Computed values

Crystal & Space group & Functional & Speed of sound for longitudinal waves [km s⁻¹] & Shear sound velocity [km s⁻¹] & Debye temperature θ_D [K] & experiment \\
\hline
B1 rubidium fluoride & - & optB88-vdW & 3.62 & 1.97 & 226 & longitudinal speed of sound = 3.42 km/s (rock salt, polycrystal), transverse speed of sound = 1.828 km/s (rock salt, 295 K, Hill average of single-crystal constants, ultrasonic pulse), Debye temperature = 222 K (rocksalt, from elastic constants, zero-temperature value from experimental elastic constants) \\
tetragonal barium manganese arsenide & I4/mmm, no. 139 & r²SCAN & 4.02 & 2.28 & 262 & Debye temperature = 246 K (tetragonal ThCr2Si2-type, calorimetric, low-temperature heat capacity) \\